First-principles data

PBEsol gives MgSiN2 [P3m1] (on the lattice of MgGeN2) a calculated VBM–CBM gap of 1.03 eV. In the lab, unstrained MgSiN2 (wurtzite-type superstructure, orthorhombic, Pna21) shows a band gap of 5.6 eV (powder, X-ray absorption and emission spectroscopy). HSE06 gives AlMn2Ge [I4mm] (+2% uniaxial strain along [110]) a lowest optical phonon frequency at Γ (imaginary shown as negative) of 111.5 cm⁻¹.